Calculated properties

In experiments on CsI (Pm-3m), the electronic permittivity is 3.02 and the refractive index is 1.8 (298 K, unactivated). When B2 caesium iodide is calculated with DFT (PBE), the average ε∞ is 3.194, the directionally averaged long-wavelength refractive index is 1.787 and the refractive index difference ne − no is 0.000.

When spinel trihafnium tetranitride is calculated with DFT (PBE) (remark: doubtful), the average ε∞ is 8.654 and the directionally averaged long-wavelength refractive index is 2.942.